First-principles data

* Zr2Ni4ZnAl (space group P-3m1): DFT (LDA) formation energy -0.58 eV per atom
* MoZn (space group I4/mmm, No. 139), -1% biaxial strain in the (100) plane: hybrid DFT (HSE06) density of states within about 0.2 eV of the Fermi level 0.249 states/eV per atom, energy relative to the unstrained cell 3.136 meV/atom, mean in-plane stress, positive in tension -3.446 GPa
* Ta4GaB (space group P4/mcc, No. 124): v2-sregTM density of states within about 0.4 eV of the Fermi level 0.473 states/eV per atom
* CaMgSb (space group I4/mmm, No. 139): DFT (r2SCAN) formation energy -0.86 eV per atom
* Nb8Co4SnSb3 (space group Cm, No. 8): DFT (r2SCAN) (remark: doubtful: a missing or small moment may come from starting with too little spin, or none) density of states within about 0.4 eV of the Fermi level 0.710 states/eV per atom
* PbGeTeO6 (space group P-6c2, No. 188), on the lattice of BaGeTeO6: mBJ hole mass (harmonic mean over directions) 0.795 m_e
* MgMoN2 (space group P63/mmc), -1.5% biaxial strain in the (0001) plane: DFT-PBEsol hole mass (harmonic mean over directions) 0.438 m_e, energy relative to the unstrained cell 9.950 meV/atom, mean in-plane stress, positive in tension -11.16 GPa
* W4Fe (space group I4/m, No. 87), on the lattice of Cr4Fe: DFT-PBEsol density of states within about 0.2 eV of the Fermi level 0.774 states/eV per atom, spin polarisation near the Fermi level 3.71 %, largest spin moment on one atom 0.736 μB
* ScInTe3 (space group Cmc21): rev-vdW-DF2 mean electron effective mass 0.43 electron masses
* BaCuSO (space group Pmmm, No. 47): HSE03+SOC density of states within about 0.2 eV of the Fermi level 0.246 states/eV per atom, mean Fermi velocity 6.226 10⁵ m/s
* Rb2CdPb (space group Cmcm): hybrid DFT (HSE06) theoretical band gap 0.47 eV
* RaPtCl6 (space group R-3m, No. 166), +0.75% biaxial strain in the (0001) plane: DFT-PBEsol volume 26.0 Å³ per atom
* C2H6N4Se2 (space group P2_1/c, No. 14): rVV10 volume 11.4 Å³ per atom
* Pb2GaNbO6 (space group Fm-3m, No. 225): MS2 hole mass (harmonic mean over directions) 0.456 m_e
* TiSn3O8 (space group Immm, No. 71), +2% biaxial strain in the (001) plane: MACE-MPA-0 (machine-learned potential) volume 12.5 Å³ per atom
* Cd3MgS2Te2 (space group Pmm2): PBE0 theoretical smallest direct gap 2.435 eV
* LiSmS2 (space group P4/mmm, No. 123): hybrid DFT (HSE06) (remark: doubtful) theoretical band gap 0.97 eV
* Na2Al2As3 (space group P2_1/c, No. 14), -2.4% biaxial strain in the (010) plane: DFT (r2SCAN) volume 21.9 Å³ per atom [expt.: unstrained Na2Al2As3 (P21/c): volume 22.70 Å³/atom (diffraction)]
* HfVPd10 (space group C2/m, No. 12): PBEsol+DMFT largest lasting moment of a d shell in the paramagnet 1.380 μB, largest instantaneous moment of a d shell 2.257 μB, mass enhancement of the quasiparticles 1.779
* CdGa7 (space group Fm-3m, No. 225): DFT (LDA) density of states within about 0.2 eV of the Fermi level 0.298 states/eV per atom
* ZrTiSe4 (space group P2/m, No. 10), -2% uniaxial strain along [010]: HSE06+D3(BJ) volume 21.7 Å³ per atom [expt.: unstrained ZrTiSe4 (P2/m): volume 23.13 Å³/atom (diffraction)]
* NiWP2 (space group P6_3/mmc, No. 194): DFT (r2SCAN) density of states within about 0.2 eV of the Fermi level 0.237 states/eV per atom, shear modulus (Hill average) 122.7 GPa, Young's modulus (Hill average) 306.7 GPa, elastic constant C11 335.8 GPa, elastic constant C12 130.7 GPa, elastic constant C13 133.4 GPa
* monoclinic benzene (C6H6), at 3 GPa: DSH theoretical smallest direct gap 6.579 eV
* In2Ga3Al3As8 (space group P3m1, No. 156), P3m1 order with 40% unlike pairs: hybrid DFT (HSE06) theoretical band gap 1.00 eV